Calculated properties

an optimally tuned hybrid with spin-orbit coupling run on tetragonal Hf₃GeO₈ in I4̄2m, no. 121 finished: calculated E_gap = 7.07 eV
DFT (r2SCAN) run on monoclinic Mg₃Co₂O₇ in P2/c, no. 13 finished: calculated E_gap = 0.41 eV
hybrid DFT (HSE06) run on monoclinic NdGaGe₂O₇ in P2₁/c, no. 14 (remark: 4f levels left out) finished: calculated E_gap = 5.01 eV
hybrid DFT (HSE06) run on orthorhombic CuAsSe in Pbcn, no. 60 finished: calculated E_gap = 0.63 eV
hybrid DFT (HSE06) run on Al7RhW12O48 in P1 finished: calculated E_gap = 4.11 eV
hybrid DFT (HSE06) run on RbLiZn2O3 in P42/mnm finished: calculated E_gap = 3.65 eV
hybrid DFT (HSE06) run on silicocarnotite-type Ca₃Y₂Si₃O₁₂ finished: calculated E_gap = 6.46 eV
DFT (r2SCAN) run on orthorhombic CuBSeS in I2₁2₁2₁, no. 24 finished: calculated E_gap = 1.84 eV
DD-r2SCANH with spin-orbit coupling run on ilmenite-type ZnTiO3 in R-3 finished: calculated E_gap = 5.25 eV; vs lab value: band gap 3.1 eV
DFT (r2SCAN) run on monoclinic tin(II) phosphite (SnHPO₃) in Cc, no. 9 finished: calculated E_gap = 4.00 eV
HSEsol run on chalcopyrite magnesium germanium arsenide finished: calculated E_gap = 1.57 eV
hybrid DFT (HSE06) run on monoclinic yttrium disulfide (YS₂) in C2/m, no. 12 finished: calculated E_gap = 2.87 eV
r2SCAN+rVV10 run on rhombohedral Li₃Sc₅S₈ in R3̄m, no. 166 finished: calculated E_gap = 0.00 eV
HSEsol run on Ca7MgSc16Se32 in C2/m, no spin finished: calculated E_gap = 1.44 eV
hybrid DFT (HSE06) run on monoclinic CsGaP in C2/m, no. 12 finished: calculated E_gap = 0.91 eV
r2SCAN+rVV10 run on tetragonal CuAlGeS₄ in I4̄, no. 82 finished: calculated E_gap = 2.04 eV
r2SCAN+rVV10 run on cubic zinc telluride (ZnTe) in F4̄3m, no. 216 finished: calculated E_gap = 1.81 eV; vs lab value: band gap 2.2 eV (sphalerite)
DFT (r2SCAN) run on monoclinic Pd₁₃Ga₅ in C2/m, no. 12 finished: calculated E_gap = 0.00 eV
HSE06+D3 run on trigonal InSiSe₃ in P3̄1m, no. 162 finished: calculated E_gap = 1.64 eV
hybrid DFT (HSE06) run on NiIn31S32 in Cm finished: calculated E_gap = 0.89 eV
r2SCAN+rVV10 run on Zr3GeO in Cmcm finished: calculated E_gap = 0.00 eV
hybrid DFT (HSE06) run on cubic ordered ZnSe₀.₈₇₅S₀.₁₂₅ in F4̄3m, no. 216 finished: calculated E_gap = 2.39 eV
G0W0 with spin-orbit coupling run on orthorhombic Y₃GaO₆ in Cmc2₁, no. 36 finished: calculated E_gap = 6.03 eV; vs lab value: band gap 5.49 eV (powder, UV-visible absorption)
hybrid DFT (HSE06) run on monoclinic CuAlP₂S₆ in P2₁/c, no. 14 finished: calculated E_gap = 3.31 eV
r2SCAN+U run on maxwellite-type NaFe(SO₄)F finished: calculated E_gap = 3.67 eV
hybrid DFT (HSE06) run on Cu2SnSe2S in Cc finished: calculated E_gap = 0.53 eV
r2SCAN+rVV10 run on gallium antimonide-I finished: calculated E_gap = 0.52 eV; vs lab value: band gap 0.81 eV (zincblende, 4 K)
hybrid DFT (HSE06) run on orthorhombic Cu₂ZnGeSe₂S₂ in Pmn2₁, no. 31 finished: calculated E_gap = 1.52 eV; vs lab value: Cu2ZnGeSe2S2 (alloy, I-4): band gap 1.69 eV (film, external quantum efficiency edge)
DD-r2SCANH with spin-orbit coupling run on tetragonal strontium orthostannate (Sr₂SnO₄) in P4₂/ncm, no. 138 finished: calculated E_gap = 5.95 eV; vs lab value: Sr2SnO4 (Cmce): optical gap 4.6 eV (roughly, at an unstated temperature, by optical absorption)
hybrid DFT (HSE06) run on monoclinic Ba₆Y₂Ga₄O₁₅ in P2/c, no. 13 finished: calculated E_gap = 5.38 eV
hybrid DFT (HSE06) run on Hg3BeTe4 in P-43m finished: calculated E_gap = 0.93 eV
hybrid DFT (HSE06) run on kesterite-type copper magnesium tin selenide finished: calculated E_gap = 1.10 eV